DFT results

As measured, unstrained AlLi3H6 (R-3) has a volume of 8.94 Å³/atom (diffraction). We ran MS2 on alpha-AlLi3H6 (+2% [0001] uniaxial strain) and found that its cell volume per atom is 9 A^3/atom. We ran PBE on AuBr (space group I41/amd) (at 4 GPa) and found that its effective mass of electrons is 0.14 m0. Experiment gives unstrained Li (P63/mmc) a volume of 21.34 Å³/atom (78 K, diffraction). We ran PBE on hcp Li (space group No. 194) (+2% [11-20] uniaxial strain) and found that its cell volume per atom is 20 A^3/atom. When a nanosheet of VHf3Se8 (under an in-plane biaxial strain of -0.8%) is calculated with revPBE (remark: doubtful: the average over energy may be far from the value at the Fermi level itself, and can even change the other way), the density of electronic states g(E) within roughly 0.2 eV on either side of the Fermi level is 0.445 states/eV per atom. Measurements on Mg2Si (Fm-3m) find a shear modulus of 47.6 GPa (Voigt average from measured stiffnesses), a Young's modulus of 117.7 GPa, a C11 of 121 GPa, a C12 of 22 GPa, a C44 of 46.4 GPa (single crystal, 298 K, adiabatic) and a Poisson's ratio of 0.18. When Mg2Si (space group Fm-3m) is calculated with PBEsol, the modulus of rigidity (Hill average) is 46.38 GPa, the E_VRH is 109.3 GPa, the C11 is 119.3 GPa, the C12 is 25.32 GPa, the C44 is 45.99 GPa and the ν (Hill average) is 0.178. We ran PBE on Zr5CuPb3 (space group P63/mcm) (at 0.5 GPa) and found that its cell volume per atom is 22 A^3/atom. We ran PBEsol on HfSe2 (space group No. 137) and found that its cell volume per atom is 23 A^3/atom. When Ag3AsSe3 (space group No. 161) (ε_biax = -3% in the (0001) plane) is calculated with PBE, the theoretical smallest direct gap is 0.950 eV. When B2NP (space group No. 187) is calculated with vdW-DF-C09, the K0 is 106 GPa. When Li3Na3P2 (space group No. 47) is calculated with MACE-MPA-0 (machine-learned potential), the cell volume per atom is 25 A^3/atom. We ran PBE+U on CuInO2 (space group P3m1) (on the lattice of CuGaO2) and found that its density of electronic states g(E) within roughly 0.2 eV on either side of the Fermi level is 0.388 states/eV per atom and its average Fermi velocity is 2.099 10⁵ m/s. We ran PBEsol on Cd3MgS2Se2 (space group No. 38) and found that its orientationally averaged effective hole mass (harmonic average) is 0.279 m0.